DFT results

Task: estimate the TPSS result for a 2D form of BN (space group Fmm2) (5 layers thick).
Answer: electron affinity 1.37 eV
In the lab, BN (cubic, F-43m) shows an electron affinity of -0.3 eV.

Task: estimate the PBE0@PBE result for a 2D form of Janus SnSSe (space group P3m1) (1-layer-thick film) (remark: doubtful).
Answer: electron affinity 4.81 eV

Q: What does HSE06+D3(BJ) give for a 2D form of Bi2OS2?
A: The electron affinity is 3.09 eV.

Q: What does PBE+D3(BJ) give for a 2D form of beta-PbO (2 layers thick)?
A: The electron affinity is 2.34 eV.

Q: What does PBE+D3(BJ) give for CsCl-type CsI(1 1 0) surface (space group Pm-3m) (d_slab = 6.4 Å)?
A: The electron affinity is 1.47 eV.
Experiment gives CsI (Pm-3m) an electron affinity of 0.1 eV.

Task: estimate the HSE06 result for the (11-20) face of CdZnO2 (cadmium zinc oxide) (space group R3m) (d_slab = 3.4 Å).
Answer: electron affinity 3.45 eV

Q: What does PBE0@PBE give for Cd2ZnSTe2(0 1 0) surface (space group Cm) (d_slab = 4.4 Å)?
A: The electron affinity is 2.88 eV.

Q: What does HSE06@PBE give for a slab model of the (110) surface of InAs (indium arsenide) (approximately 9 Å thick)?
A: The electron affinity is 3.82 eV.

Task: estimate the PBEsol result for HfOS(0 0 1) surface (space group P213) (d_slab = 8.5 Å).
Answer: electron affinity 3.08 eV

Task: estimate the PBE result for the (0001) surface of 4H-Ge (space group P63/mmc) (13.3 Å film, hydrogen-capped).
Answer: electron affinity 4.27 eV

Q: What does rev-vdW-DF2 give for a 2D form of Ge2Sc2Se5 (space group P-3m1) (2 layers thick)?
A: The electron affinity is 5.10 eV.

Q: What does HSE06@PBE give for a 2D form of As2S3?
A: The electron affinity is 3.45 eV.

Q: What does PBE give for a sheet of Re3Te2Se2Br (space group P-1) (2 layers)?
A: The electron affinity is 5.02 eV.

Q: What does HSE06@PBE give for a sheet of Bi2Sb2Te5Se (remark: doubtful)?
A: The electron affinity is 4.11 eV.

Q: What does PBE0@PBE give for a sheet of WMoSeTe3 (space group Pm) (2 layers) (remark: doubtful)?
A: The electron affinity is 3.46 eV.

Q: What does PBE give for rhombohedral GeSe(11-20) surface (d_slab = 3.9 Å)?
A: The electron affinity is 3.82 eV.
In experiments on GeSe (Pnma), the electron affinity is 4.27 eV (ionisation energy less the band gap).